Simulation summary

| compound | symmetry | system | theory | result | measured |
|---|---|---|---|---|---|
| Ge2VSbTe5 | P3m1 | +1.6% biaxial strain in the (0001) plane, other dimensions held | rev-vdW-DF2 | density of states N(E) averaged over approximately EF ± 0.2 eV 0.446 states/eV per atom; near-EF spin polarization 90.03 %; largest local spin magnetic moment μ_spin 2.119 μB; E(ε) − E(0) 4.486 meV atom⁻¹; mean in-plane normal stress in the tension-positive convention 1.622 GPa | - |
| Ag | Im-3m | - | r²SCAN | density of states N(E) averaged over approximately EF ± 0.2 eV 0.271 states/eV per atom; average vF 14.44 10⁵ m/s; elastic modulus C11 95.81 GPa; elastic modulus C12 105.1 GPa; elastic modulus C44 58.04 GPa | - |
| AgBSi | P6₃/mmc | - | PBE | density of states N(E) averaged over approximately EF ± 0.2 eV 0.175 states/eV per atom | - |
| C₂Co₃Ni | Pm | +2.4% (001) biaxial strain | PBEsol | density of states N(E) averaged over approximately EF ± 0.2 eV 0.644 states/eV per atom; mean in-plane normal stress in the tension-positive convention 7.328 GPa | - |
| GePt₂Si | P4/mmm | - | PBE | density of states N(E) averaged over approximately EF ± 0.2 eV 0.493 states/eV per atom; average vF 6.715 10⁵ m/s | - |
| FeMnPd₆ | P4/mmm | - | optB86b-vdW | density of states N(E) averaged over approximately EF ± 0.2 eV 0.747 states/eV per atom; near-EF spin polarization -14.34 %; largest local spin magnetic moment μ_spin 3.821 μB | - |
| PdTe2 | P-3m1 | at 2 GPa | r²SCAN | density of states N(E) averaged over approximately EF ± 0.2 eV 0.463 states/eV per atom; average vF 6.878 10⁵ m/s; temperature of fusion (T_fus) 1027 K | PdTe2 (P-3m1) at ambient pressure: melting point = 1025 K |
| CsCl-type InRh | Pm-3m | - | LAK | density of states N(E) averaged over approximately EF ± 0.2 eV 0.501 states/eV per atom; ħω_p (directional average) 4.957 eV; orientation-averaged ρλ product 14.24 10⁻¹⁶ Ω m² | - |